DFT-HSE06 gives CuF6Nb in Fm-3m a calculated energy band gap of 2.38 eV.

DFT-PBEsol predicts that double perovskite GeLa2MgO6 (P = 15 GPa) has a calculated energy band gap of 4.36 eV.

DFT-HSE06 gives K2Pb2Se3 in C2/m a calculated energy band gap of 1.82 eV.

SCAN+rVV10 gives TiPtGe in P-6m2 a calculated energy band gap of 0.00 eV.

r2SCAN+D4 gives HgMg4STe4 in R3m a calculated energy band gap of 1.16 eV.

M06-SX gives AlAs4GaIn4Sb2 in P1 a calculated energy band gap of 0.52 eV.

DFT-HSE06 predicts that FeO2 in P4_2nm (+0.8% axial strain in the [100] direction) has a calculated energy band gap of 1.26 eV.

DFT-r2SCAN gives LaNbO6SrZn in P1 (remark: doubtful) a calculated energy band gap of 3.66 eV.

DFT-HSE06 gives AsNbOs in F-43m a calculated energy band gap of 0.98 eV.

HISS gives Ga2O4Zn in Imma a calculated energy band gap of 4.62 eV.

DFT-HSE06 gives BaO2Zn in P3_121 (-3% strain along [1-100], no Poisson relaxation) a calculated energy band gap of 4.04 eV.

DFT-HSE06 gives Cu4GaZr in F-43m a calculated energy band gap of 0.00 eV.

DFT-r2SCAN gives GaSn3C3N in Pm a calculated energy band gap of 0.78 eV.

When AgMnO2 (C2/m) is measured, the band gap is 1.43 eV (powder, indirect optical transition). DFT-PBEsol predicts that AgMnO2 in C2/m (remark: not the ground state) has a calculated energy band gap of 0.00 eV.

GW (G0W0 from HSE06) gives CaGeS2 in Pm a calculated energy band gap of 1.10 eV.

DFT-HSE06 predicts that Mo2NbReSe8 in Pmm2 has a calculated energy band gap of 0.00 eV.